With r2SCAN, we obtain for spinel cadmium chromium sulfide (Fd-3m) (remark: without LO-TO splitting) a highest zone-center phonon of 387 cm⁻¹. When it is measured, the highest zone-centre phonon is 396 cm⁻¹ (cubic spinel, single crystal, Raman scattering). Calculations on Zn2SnGeO6 (R3) with PBE (remark: without LO-TO splitting) yield a highest zone-center phonon of 662 cm⁻¹. Calculations on NbTaCr2N2 (P4mm) with PET-OMat-S (machine-learned potential) (remark: without LO-TO splitting) yield a highest zone-center phonon of 561 cm⁻¹. With LDA, we obtain for hexagonal indium(III) nitride (remark: without LO-TO splitting) a highest zone-center phonon of 582 cm⁻¹. As measured, InN (F-43m) has a highest zone-centre phonon of 457 cm⁻¹ (film, Raman scattering). Calculations on rock-salt thallium(I) chloride (Fm-3m) (lattice parameters set to KCl values) with WC (remark: without LO-TO splitting) yield a highest zone-center phonon of 102 cm⁻¹. Measurements on unstrained TlCl (Pm-3m) find a zone-centre TO phonon of 63 cm⁻¹ (infrared reflectivity oscillator fit). Calculations on Si3C (P-4m2) ((001) in-plane biaxial strain of +2.4%) with r2SCAN (remark: without LO-TO splitting) yield a highest zone-center phonon of 604 cm⁻¹. With GFN1-xTB (tight binding), we obtain for Mo3WS8 (Imm2) (remark: doubtful: it relaxed to a cell whose proportions differ from the given one's by over 8%; without LO-TO splitting) a highest zone-center phonon of 429 cm⁻¹. Calculations on Co3GeSi4 (R3) with GFN1-xTB (tight binding) (remark: without LO-TO splitting) yield a highest zone-center phonon of 363 cm⁻¹. Calculations on Li3CaMnP3 (R-3) with PET-OMat-S (machine-learned potential) (remark: without LO-TO splitting) yield a highest zone-center phonon of 418 cm⁻¹. With r2SCAN+D3(BJ), we obtain for BiTeCl (P63mc) (+1.5% uniaxial strain along [0001]) (remark: without LO-TO splitting) a highest zone-center phonon of 196 cm⁻¹. Calculations on WSSe (R3m) ((0001) in-plane biaxial strain of +1.5%) with PBE+D3(BJ) (remark: without LO-TO splitting) yield a highest zone-center phonon of 411 cm⁻¹. Experiment gives WSSe (P3m1) a highest zone-centre phonon of 422 cm⁻¹ (film, 1 layer, 10 K, Raman). With MACE-MPA-0 (machine-learned potential), we obtain for LiInS2 (Pna21) (remark: without LO-TO splitting) a highest zone-center phonon of 371 cm⁻¹. In the lab, it shows a highest zone-centre phonon of 400.4 cm⁻¹ (single crystal, polarized infrared reflectivity fit). Calculations on HfFeCoNi (Pmm2) with MACE-MPA-0 (machine-learned potential) (remark: without LO-TO splitting) yield a highest zone-center phonon of 205 cm⁻¹. Calculations on BaSrZr2O6 (Pmm2) with SevenNet-l3i5 (machine-learned potential) (remark: without LO-TO splitting) yield a highest zone-center phonon of 720 cm⁻¹. With r2SCAN+D3(BJ), we obtain for BiSbSe3 (R3m) (remark: without LO-TO splitting) a highest zone-center phonon of 200 cm⁻¹. With PET-OMat-S (machine-learned potential), we obtain for CsLaHf2Se6 (P-6m2) (remark: without LO-TO splitting) a highest zone-center phonon of 229 cm⁻¹. Calculations on Ca2CdZnO4 (P4/mmm) with SevenNet-l3i5 (machine-learned potential) (remark: without LO-TO splitting) yield a highest zone-center phonon of 417 cm⁻¹. With PBE+D3(BJ), we obtain for 1T-tin(IV) selenide (+1% [11-20] uniaxial strain) (remark: without LO-TO splitting) a highest zone-center phonon of 238 cm⁻¹. With MACE-MPA-0 (machine-learned potential), we obtain for PdMg2Zn (P4/mmm) (remark: without LO-TO splitting) a highest zone-center phonon of 258 cm⁻¹. With PBEsol, we obtain for CdZnS2 (P3m1) (uniaxially strained by -3.6% along [0001], zero transverse strain) (remark: without LO-TO splitting) a highest zone-center phonon of 346 cm⁻¹. Calculations on Ga2Al2PSb3 (Pm) ((001)-plane biaxial strain: +2.25%, cell clamped out of plane) with MACE-MPA-0+D3(BJ) (machine-learned potential) (remark: without LO-TO splitting) yield a highest zone-center phonon of 381 cm⁻¹. With PET-MAD-S 1.6 (machine-learned potential), we obtain for BiSbTe3 (Cc) (remark: without LO-TO splitting) a highest zone-center phonon of 164 cm⁻¹. Measurements on BiSbTe3 (alloy, R-3m) find a highest zone-centre phonon of 155.5 cm⁻¹ (Raman). With PET-OMat-S (machine-learned potential), we obtain for LuIn3 (Pm-3m) (remark: without LO-TO splitting) a highest zone-center phonon of 131 cm⁻¹. Calculations on KMgScN2 (P-4m2) (+1.6% [001] uniaxial strain) with AM05 (remark: without LO-TO splitting) yield a highest zone-center phonon of 505 cm⁻¹.